Crystal; Symmetry; System; observed; Theory; Remark; Result
LiCrBr₄; P2/m, #10; two-dimensional crystal, 1 layer; -; PBEsol+SOC; -; "largest atomic spin magnetic moment 2.923 Bohr magnetons; maximum magnitude of the site-projected orbital moment 0.031 Bohr magnetons"
Cs2NaUCl6; Fm-3m; -; -; PBEsol; -; largest atomic spin magnetic moment 2.620 Bohr magnetons
FeCo₂PdN; P2/m, #10; -; -; HSE06; -; largest atomic spin magnetic moment 3.226 Bohr magnetons
Rb₂TlFeO₄; I4̄, #82; -; -; PBEsol; not the ground state; largest atomic spin magnetic moment 3.715 Bohr magnetons
Ac₃O₄I; P4/mmm, #123; neutral iodine vacancy (V_I), 32-atom cell; -; HLE16; -; largest atomic spin magnetic moment 0.016 Bohr magnetons
LaNiO₆I; P312, #149; (112̄0)-oriented surface, 7.8 Å film; -; HSE06; -; largest atomic spin magnetic moment 0.938 Bohr magnetons
Ca₄IrO₆; R3̄c, #167; -; ordered moment 0.42 μB (for Ir, 4 K, neutron powder diffraction); TM; -; largest atomic spin magnetic moment 0.594 Bohr magnetons
VOCl; Pmmn, #59; two-dimensional crystal, 2 layers; -; LDA+U; -; largest atomic spin magnetic moment 1.856 Bohr magnetons
CdHgTe₂; P3m1, #156; neutral cadmium-on-tellurium antisite (Cd_Te) (site 6 of 6), 36-atom cell; -; B3LYP; -; largest atomic spin magnetic moment 0.000 Bohr magnetons
RhAg₂F₈; C2/m, #12; (100)-oriented surface, 4.8 Å film; -; HISS; doubtful: the cells may be in different spin or electronic states, so their differences needn't come from the stated change; largest atomic spin magnetic moment 1.267 Bohr magnetons
Mg₄Ac₈Ni₄O₂₃N; P4mm, #99; -; -; r²SCAN; -; largest atomic spin magnetic moment 0.615 Bohr magnetons
FrVTe2; C2/c; (001) surface, 11.3 Å film; -; r²SCAN; -; largest atomic spin magnetic moment 2.215 Bohr magnetons
SrNiF₄; -; thin (010)-oriented layer, about 7 Å thick (on the ordered crystal's own axes), with Cl for the outermost F; -; PBEsol; -; largest atomic spin magnetic moment 1.610 Bohr magnetons
ZnPVO₅; C2/c, #15; -; -; r²SCAN+D3(BJ); -; largest atomic spin magnetic moment 1.608 Bohr magnetons
NbCo2Ga; Fm-3m; (110) surface, 6.2 Å film; -; PBEsol; doubtful; largest atomic spin magnetic moment 0.169 Bohr magnetons
Cs2NaCrF6; Fm-3m; (110) surface, 9.2 Å film; -; PBEsol; -; largest atomic spin magnetic moment 2.502 Bohr magnetons
hexagonal HgO; -; iridium substituting for mercury (Ir_Hg), 1 in 12; -; r²SCAN+rVV10; doubtful; largest atomic spin magnetic moment 0.605 Bohr magnetons
CdMn₂Br₆; P3̄1m, #162; two-dimensional crystal, 2 layers; -; r²SCAN+rVV10; -; largest atomic spin magnetic moment 4.613 Bohr magnetons
LiCrSe₂; -; thin (112̄0)-oriented layer, about 7 Å thick ({110} on the underlying cubic axes); -; r²SCAN; -; largest atomic spin magnetic moment 3.101 Bohr magnetons
orthorhombic CuGeO₃; -; -; -; LDA; "not the ground state; doubtful"; largest atomic spin magnetic moment 0.126 Bohr magnetons
Co₂Te₂ClBr; Pmm2, #25; -; -; HSE06; -; largest atomic spin magnetic moment 0.666 Bohr magnetons
YbFe₂Ge₂; I4/mmm, #139; (100)-oriented surface, 7.7 Å film; -; HSE06; doubtful: the result may owe much to the strain of another method's geometry; largest atomic spin magnetic moment 2.662 Bohr magnetons
BaIrPdO₆; P312, #149; -; -; HSE06; -; largest atomic spin magnetic moment 1.328 Bohr magnetons
CrTe₂I; C2/m, #12; two-dimensional crystal, 2 layers; -; rVV10; -; largest atomic spin magnetic moment 3.083 Bohr magnetons